Simulation summary

Within r2SCAN, Pb₃C₂Ge (Cm) is found to have a mass per unit volume of 8.764 g cm⁻³, a mean nearest-neighbor separation of 2.383 Å, an a-axis length of 14.60 Å, a b lattice parameter of 3.952 Å, a lattice parameter c of 9.788 Å and a β angle of the conventional unit cell of 105.5 degrees.
Within rSCAN, SrCaRe2Bi4 (P4mm) is found to have a calculated bandgap energy of 0.00 eV.
tetragonal BaTiO3 (P4mm) (-1% biaxial strain in the (001) plane) was studied in PBE, where its a-axis length equals 3.951 Å, its lattice parameter c equals 4.305 Å, its mass per unit volume equals 5.761 g cm⁻³, its mean nearest-neighbor separation equals 2.079 Å, its minimum first-shell distance around Ba equals 2.805 Å and its longest Ba–X distance (X = first-shell neighbor) equals 3.043 Å. When unstrained BaTiO3 (ferroelectric tetragonal perovskite, P4mm) is measured, a = 3.992, c = 4.036 Å (300 K). When unstrained BaTiO3 (tetragonal, P4mm) is measured, the density is 5.9988 g/cm³ (single crystal, 298 K).
Within r2SCAN, Sr₆N₂BiAs (Fm-3m) is found to have a calculated bandgap energy of 0.68 eV.
Within optB88-vdW, Sb₂Sr₂ZnFe₂O₈ (I4/mmm) is found to have a calculated bandgap energy of 0.00 eV.
Within r²SCAN+rVV10, a two-dimensional structure of In₆TeS₅ (uniaxial Δa/a_0 = +0.75%, with a the shortest lattice vector) (remark: doubtful) is found to have an IP of 6.56 eV.
Within LDA, CoFePt₂Ni₄ intermetallic (Pmmm) (-0.8% equibiaxial strain in (001)) is found to have a longest Co–X distance (X = first-shell neighbor) of 2.530 Å and a lattice strain perpendicular to the (001) planes of 0.960 %.
Within PBE, ordered Ga₀.₅Al₀.₅N (P3m1) (0.5 GPa) is found to have an a-axis length of 3.171 Å, a lattice parameter c of 5.142 Å, a mass per unit volume of 4.626 g cm⁻³, a mean nearest-neighbor separation of 1.921 Å and a mean N-site bond distance (CN = 4) of 1.938 Å.